* K2Mg(CO3)2 in R-3m: PBE+D3 E_form -1.97 eV atom⁻¹
* LuLa3Se6 in Pnnm, orthorhombic: LAK lattice constant a 14.987 Å, b-axis lattice constant 18.034 Å, cell length c 4.234 Å [lab value: a = 14.62, b = 17.574, c = 4.154 Å (193 K, diffraction, on the paper's own axes)]
* HfB2O5 in P21/c, monoclinic: PBE elastic modulus C33 422 GPa, elastic modulus C44 145 GPa, elastic modulus C66 119 GPa
* TlCl in Pm-3m: HSEsol polycrystalline shear modulus G 11.5 GPa, effective isotropic Young modulus Y 30.5 GPa, effective isotropic Poisson ratio 0.327, elastic modulus C11 48.0 GPa, elastic modulus C12 20.1 GPa, elastic modulus C13 20.1 GPa [lab value: shear modulus 9.3 GPa, Young's modulus 25 GPa, Poisson's ratio 0.33, C11 40.15 GPa (cubic, single crystal, 298 K), C12 15.5 GPa (cubic, single crystal, 298 K)]
* Mn2BaSb2 in I4/mmm, tetragonal: BEEF-vdW longitudinal sound velocity 3.19 km/s, transverse sound velocity v_t 1.77 km/s, Debye temperature 191 K [lab value: Debye temperature 202 K (tetragonal ThCr2Si2-type, calorimetric, heat capacity)]
* zinc-blende CuCl in F-43m: B3LYP lattice constant a 5.545 Å [lab value: a = 5.416 Å (nantokite)]
* SbTeI in C2/m: HSE06+D3 average volume per atom 32.6 Å³ per atom [lab value: volume 34.63 Å³/atom (diffraction)]
* monoclinic GaTe in C2/m, on the r2SCAN+rVV10 structure: diffusion Monte Carlo crystal cohesive energy 3.16 eV atom⁻¹